Formula, Symmetry, System, Functional, Remark, Result, experiment
In2BP3O12, P63/m, -, BLYP, -, volume per atom 13.6 Å^3/atom, "volume = 12.42 Å³/atom (293 K, diffraction)"
FeB-type MnB, Pnma, -, revPBE+D3, -, net spin moment 0.90 μB/atom, saturation moment per atom = 0.97 μB (0 K)
MoF5, C2/m, -, revPBE, it relaxed far from the starting structure, heat of formation -2.43 eV/atom, "formation enthalpy = -1387.4 kJ/mol (monoclinic, 298 K)"
Rb(H2SeO3)(HSeO3), #19, single point on the r2SCAN geometry, HSE06, -, computed VBM–CBM gap 5.63 eV, "optical gap = 4.84 eV (single crystal, 293 K, optical absorption edge)"
stannite-type CZTSe, -, -, PBEsol, -, unit-cell edge length a 5.661 angstrom; c-axis lattice parameter 11.305 angstrom, "a = 5.692 Å (polycrystal, powder X-ray diffraction)"
C15 ScAl2, Fd-3m, -, AM05, -, unit-cell edge length a 7.529 angstrom, a = 7.58 Å (powder XRD)
alpha-MnS, Fm-3m, -, B3LYP, -, unit-cell edge length a 5.274 angstrom, "a = 5.202 Å (rock salt, 130 K)"
BaCoF4, #36, -, PBE+D3, -, heat of formation -2.83 eV/atom, -
ThOTe, P4/nmm, -, HSE06, it relaxed far from the starting structure, computed VBM–CBM gap 1.42 eV, "optical gap = 1.45 eV (at an unstated temperature, by optical absorption, on a single crystal)"
orthoferrite YFeO3, -, -, r²SCANh, -, Fe spin moment 3.93 μ_B, -
Fe2P-type Pt2Ge, #189, -, "r²SCAN+rVV10, corrected for spin-orbit coupling", -, heat of formation -0.31 eV/atom, -
neodymium aluminate (NdAlO3), #167, -, HSE06+D3, 4f levels left out, computed VBM–CBM gap 5.81 eV, -